{"compound": "RaBa₂Br₆", "space_group": "Immm", "method": "r2SCAN+rVV10", "volume [Å³ per atom]": 38.4}
{"compound": "LuOs₂B₂", "space_group": "Fddd", "method": "r2SCAN meta-GGA", "volume [Å³ per atom]": 14.2}
{"compound": "ZrOsSi", "space_group": "Ima2", "method": "DFT (PBE)", "volume [Å³ per atom]": 16.1}
{"compound": "BaAgP", "space_group": "I41md", "method": "r2SCAN+rVV10", "volume [Å³ per atom]": 25.7, "expt.": "BaAgP (P63/mmc): volume = 25.76 Å³/atom (diffraction)"}
{"compound": "LaSiI", "space_group": "P-3m1", "method": "optB86b-vdW", "volume [Å³ per atom]": 30.2}
{"compound": "K₂CuVS₄", "space_group": "Fddd", "method": "DFT (PBE)", "volume [Å³ per atom]": 25.8}
{"compound": "La2Fe3Co2Ni12", "space_group": "R-3m", "method": "r2SCAN meta-GGA", "volume [Å³ per atom]": 13.2}
{"compound": "Zr₃I₅Cl", "space_group": "C2/m", "method": "r2SCAN+rVV10", "volume [Å³ per atom]": 30.6}
{"compound": "Ca₆N₃IBr₂", "space_group": "P-3m1", "method": "r2SCANh", "volume [Å³ per atom]": 21.1}
{"compound": "BaRhAsH", "space_group": "P4/nmm", "method": "r2SCAN meta-GGA", "volume [Å³ per atom]": 20.6}
{"compound": "tungsten pentaboride", "space_group": "P-6m2", "method": "r2SCAN meta-GGA", "volume [Å³ per atom]": 8.2}
{"compound": "LuOs3B2", "space_group": "Imma", "system": "no spin", "method": "DFT (PBE)", "volume [Å³ per atom]": 13.3, "expt.": "LuOs3B2 (P6/mmm): volume = 13.16 Å³/atom (diffraction)"}
{"compound": "Cu₃Mn₃O₈", "space_group": "R-3m", "method": "r2SCAN meta-GGA", "volume [Å³ per atom]": 10.0}
{"compound": "PrBi₆Te", "space_group": "P4/nmm", "method": "r2SCAN meta-GGA", "volume [Å³ per atom]": 33.6}
{"compound": "Cs₄TlSbCl₁₂", "space_group": "P4/mmm", "method": "r2SCAN+rVV10", "volume [Å³ per atom]": 30.4}
{"compound": "Li₆O(O₂)₂", "space_group": "P31m", "method": "r2SCAN meta-GGA", "volume [Å³ per atom]": 8.5}